{"formula": "Bi3Au2La5Sb2", "sg": "R3m", "xc": "DFT-HSE06", "computed bandgap [eV]": 0.0}
{"formula": "GaCd2NaTe4", "sg": "I-42m", "xc": "r2SCAN+rVV10", "formation enthalpy [eV/atom]": -0.6}
{"formula": "Fe4Co3", "sg": "R-3m", "case": "(10-14) surface", "xc": "DFT-r2SCAN", "surface energy γ [J/m2]": 2.8}
{"formula": "Cd2PI", "sg": "Pna21", "xc": "DFT-r2SCAN", "shear modulus G [GPa]": 11, "elastic modulus [GPa]": 30}
{"formula": "NaTbS2", "sg": "Fd-3m", "xc": "DFT-HSE06", "remark": "4f levels left out", "computed min. direct gap [eV]": 3.00}
{"formula": "RhLaGe3", "sg": "Pm-3n", "xc": "DFT-r2SCAN", "magnetic moment [μ_B/atom]": 0.0}
{"formula": "Sn2AsTe", "sg": "P2/m", "xc": "r2SCAN+rVV10", "cell volume per atom [A^3/atom]": 29}
{"formula": "Sr3As2S6", "sg": "P21/c", "xc": "DFT-r2SCAN", "electron density-of-states effective mass [m_e]": 1.09, "density of states effective mass of holes m_dh [m_e]": 3.35, "closest approach in energy of the next band to the lowest conduction band in the vicinity of the CBM [eV]": 0.18, "m*_e along the lightest axis [m_e]": 0.68, "electron effective mass in the heaviest direction [m_e]": 2.37, "energy of the lowest opposite-spin conduction state above the conduction band minimum [eV]": 0.00}
{"formula": "KCoO2", "sg": "R-3m", "xc": "r2SCAN+U+rVV10", "bulk elastic modulus [GPa]": 153}
{"formula": "orthorhombic strontium plumbate", "sg": "Pnma", "measured": "volume = 14.54 Å³/atom (diffraction)", "xc": "DFT-r2SCAN", "cell volume per atom [A^3/atom]": 15}
{"formula": "Al3ScCaO7", "sg": "P-1", "xc": "a calculation of effective masses (r2SCAN on HSE06's structure, without spin-orbit coupling)", "direction-averaged hole mass [m_e]": 6.81, "minimum eigenvalue of the hole effective-mass tensor [m_e]": 4.13, "highest hole effective mass in any crystal direction [m_e]": 15.79, "density of states effective mass of holes m_dh [m_e]": 9.30, "splitting between the top two valence bands at the VBM [eV]": 0.15, "smallest separation ΔE_min to the next band for near-edge hole states [eV]": 0.01}
{"formula": "Ag31SbO16N16S8", "sg": "P1", "case": "start: r²SCAN", "xc": "GW (G₀W₀@r2SCAN)", "computed bandgap [eV]": 1.6}
{"formula": "AlAgP2S6", "sg": "C2", "xc": "DFT-r2SCAN", "interlayer sliding barrier [meV Å⁻²]": 0.65, "interlayer sliding barrier (at the harder gap if there are two) [meV Å⁻²]": 0.65}
{"formula": "B3C2N5", "sg": "P3m1", "case": "scheme: MBD-FI, parts: layers", "xc": "HSE06 without dispersion (on r2SCAN+rVV10's structures)", "exfoliation energy E_exf at the HSE06 level with no vdW term [meV Å⁻²]": 45.8}
{"formula": "delafossite copper tantalum nitride", "xc": "DFT-r2SCAN", "bulk elastic modulus [GPa]": 220}
{"formula": "ReTaO6", "sg": "P4/n", "xc": "DFT-HSE06", "computed bandgap [eV]": 2.1}
{"formula": "In7Cd6Ag4Li3S20", "sg": "I-4", "xc": "DFT-r2SCAN", "computed bandgap [eV]": 0.4}
{"formula": "LaRuSnH", "sg": "Pnma", "case": "(010) surface", "xc": "DFT-r2SCAN", "non-dissociative N2 adsorption energy with the r2SCAN functional [eV]": -0.76}
{"formula": "Fe2PdCu", "sg": "P4mm", "case": "(211) surface", "xc": "DFT-r2SCAN", "surface energy γ [J/m2]": 2.0}
{"formula": "TiZrSrBaN4", "sg": "P4mm", "xc": "DFT-r2SCAN", "shear modulus G [GPa]": 45, "elastic modulus [GPa]": 119}
{"formula": "MoW18S35", "sg": "P3m1", "xc": "r2SCAN+rVV10", "crystal density [g/cm³]": 7.76, "energy above the lowest-energy combination of other phases [meV per atom]": 73, "crystal binding energy relative to isolated atoms [eV/atom]": 5.73}
{"formula": "Nb2TiBa2Cs2O10", "sg": "Amm2", "xc": "DFT-r2SCAN", "cell volume per atom [A^3/atom]": 16}
{"formula": "Pd5Ba", "sg": "P6/mmm", "xc": "DFT-r2SCAN", "weighted surface energy of the Wulff shape [J/m2]": 1.27, "proportion of the equilibrium particle surface occupied by the dominant facet type [%]": 30, "ECS flatness": 1, "degree of elongation of the equilibrium particle shape": 1.18, "sphericity Ψ of the equilibrium particle shape": 0.97, "formation energy at a particle size of 5 nm [eV/atom]": -0.173}
{"formula": "ReV2", "sg": "P-3m1", "xc": "DFT-r2SCAN", "bulk elastic modulus [GPa]": 269}